Computed values

Cu4Au2Zn in I4/mmm | r²SCAN | optical reflectivity R at 450 nm 56 % | optical reflectivity R at 550 nm 69 % | optical reflectivity R at 633 nm 74 % | optical reflectivity R at 650 nm 76 %
Ta2Co2InSb in I-42d | r²SCAN | magnitude of the Co quadrupole coupling constant 17.1 MHz | highest-frequency Co NQR line 3.41 MHz | electric field gradient V_zz at In -0.99 ×10²¹ V/m² | EFG asymmetry parameter η at the In site 0.00 | magnitude of the In quadrupole coupling constant 18.4 MHz | highest-frequency In NQR line 3.07 MHz
Sn3TeSeS in P21/m | r2SCAN+rVV10 | minimum Sn–S interatomic distance 2.62 angstrom | minimum Sn–Se interatomic distance 2.74 angstrom | minimum Sn–Te interatomic distance 2.96 angstrom
NiPd2Se4 in C2/m | r²SCAN | minimum Ni–Se interatomic distance 2.42 angstrom | minimum Pd–Se interatomic distance 2.53 angstrom
C7H18Br2N4OPdS in P-1 | r2SCAN with spin–orbit coupling | hole-band spin splitting 0.00 meV | spin-splitting parameter α of the valence band 0.00 eV Å | CB spin splitting 0.00 meV | conduction-band spin-splitting constant α 0.00 eV Å
K2Rh2SnO6 in C2/m | r²SCAN | electric field gradient V_zz at K -4.49 ×10²¹ V/m² | EFG asymmetry parameter η at the K site 0.27 | magnitude of the K quadrupole coupling constant 6.55 MHz | highest-frequency K NQR line 3.31 MHz | electric field gradient V_zz at Rh -2.42 ×10²¹ V/m² | EFG asymmetry parameter η at the Rh site 0.03
Ag2PS5 in Cm | r2SCAN+rVV10 | ρλ product along the least favorable axis 335 ×10⁻¹⁶ Ω m²
CaAuSi in Imm2 | r²SCAN | average net Bader charge per Ca atom 1.40 e | average net Bader charge per Au atom -1.20 e | average net Bader charge per Si atom -0.20 e
Ru2FeSi in P4/mmm | r2SCAN with spin–orbit coupling | MAE density 1.73 MJ/m³ | magneto-crystalline anisotropy energy E_MCA 0.54 meV per magnetic atom
K3Pm2TbS6 in C2/m | r2SCAN+rVV10 (remark: 4f levels left out) | ΔE_hull 2 meV atom⁻¹ | mass per unit volume 3.95 g/cm^3
Y3BiTe2 in Immm | r2SCAN+rVV10 | C44 17.8 GPa | C55 73.4 GPa | C66 17.2 GPa
K3Na2SnAs3 in Cmce | r2SCAN+rVV10 | average electron effective mass 0.20 m_0
Cs2YGaBr6 in P21/c | r2SCAN+rVV10 | average net Bader charge per Cs atom 0.87 e | average net Bader charge per Y atom 2.08 e | average net Bader charge per Ga atom 0.70 e | average net Bader charge per Br atom -0.75 e
Cr4GeSiC2 in P-6m2 | r²SCAN | optical absorption per unit volume of a small spherical particle in water between 400 and 700 nm 13 μm²/μm³ | optical absorption per unit volume of a small spherical particle in water between 700 and 1350 nm 4.4 μm²/μm³
CsMg2Zn2P3 in Pmmm | r²SCAN | electric field gradient V_zz at Cs -3.35 ×10²¹ V/m² | EFG asymmetry parameter η at the Cs site 0.45 | magnitude of the Cs quadrupole coupling constant 0.278 MHz | highest-frequency Cs NQR line 0.058 MHz | electric field gradient V_zz at Mg -1.32 ×10²¹ V/m² | EFG asymmetry parameter η at the Mg site 0.55
Sc5NpN6 in C2/m | r²SCAN | atomic volume 12.0 Å^3/atom
Li2TlPuCl8 in Cmmm | r2SCAN+rVV10 | VB1–VB2 splitting in the spin channel of the VBM 0.10 eV | absolute energy difference between the majority- and minority-spin VBMs 2.00 eV
Li4Cu3AcF12 in Im-3 | r²SCAN | magnetisation μ_0M 0.11 T | spin polarization at E_F -100 %
SrLaPd2P2 in P-3m1 | r²SCAN | position of the reflectivity dip 430 nm | reflectance at the dip 30 %
Y3C2Bi in P63/mmc | r²SCAN | optical reflectivity R at 450 nm 38 % | optical reflectivity R at 550 nm 41 % | optical reflectivity R at 633 nm 36 % | optical reflectivity R at 650 nm 36 %
NiGeTe in P21/c | r²SCAN | magnitude of the Ge quadrupole coupling constant 52.6 MHz | highest-frequency Ge NQR line 8.58 MHz | electric field gradient V_zz at Te -6.85 ×10²¹ V/m² | EFG asymmetry parameter η at the Te site 0.91
K3La3CeS8 in R-3m | r2SCAN+rVV10 | electron DOS mass m_de 30 m_0 | effective DOS N_c (T = 300 K) 4.1e+21 cm^-3 | energy distance from the lowest conduction band to the next 0.15 eV | effective mass (holes) 3.8 m_0 | density of states effective mass of holes 13 m_0 | N_V (300 K) 1.1e+21 cm^-3
Ce3Nd5N8 in R-3m | r²SCAN | average net Bader charge per Ce atom 1.85 e | average net Bader charge per Nd atom 1.78 e | average net Bader charge per N atom -1.80 e
Rb3PmTb2Se6 in C2/m | r2SCAN+rVV10 | minimum Tb–Se interatomic distance 2.89 angstrom | minimum Pm–Se interatomic distance 2.94 angstrom | minimum Rb–Se interatomic distance 3.38 angstrom
MnBPO4(OH)2 in P3221 | r2SCAN+U | N_V (300 K) 8.7e+20 cm^-3 | VB1–VB2 splitting in the spin channel of the VBM 0.00 eV | absolute energy difference between the majority- and minority-spin VBMs 0.13 eV
Ca2P2Se6 in R-3 | r2SCAN+rVV10 | atomic volume 26.8 Å^3/atom [experiment: Ca2P2Se6 (P21/c): volume = 24.90 Å³/atom (diffraction)]
SrZnPH in P4/nmm | r²SCAN | average electron effective mass 0.25 m_0
LaCu2GaSi in P4/nmm | r²SCAN | optical absorption per unit volume of a small spherical particle in water between 400 and 700 nm 18 μm²/μm³ | optical absorption per unit volume of a small spherical particle in water between 700 and 1350 nm 8.0 μm²/μm³
CsLiHg2Cl6 in R-3 | r2SCAN+rVV10 | mean Bader basin volume V_Bader of Cs 38.1 Å3 | mean Bader basin volume V_Bader of Li 3.7 Å3 | mean Bader basin volume V_Bader of Hg 19.4 Å3 | mean Bader basin volume V_Bader of Cl 30.7 Å3
Hf6FeSi2 in P-62m | r²SCAN | Hf 5d contribution to N(E_F) in states per eV per Hf atom 0.83 | Fe 3d contribution to N(E_F) in states per eV per Fe atom 0.89 | Si 3p contribution to N(E_F) in states per eV per Si atom 0.17
RbPu2F8 in C2/m | r²SCAN | magnitude of m_s(Pu) with SOC 3.86 Bohr magnetons | total spin mag. moment incl. SO coupling 8.68 μB per formula unit
Y3Rh8In in R3m | r²SCAN | electric field gradient V_zz at In -0.22 ×10²¹ V/m² | EFG asymmetry parameter η at the In site 0.00 | magnitude of the In quadrupole coupling constant 4.04 MHz | highest-frequency In NQR line 0.673 MHz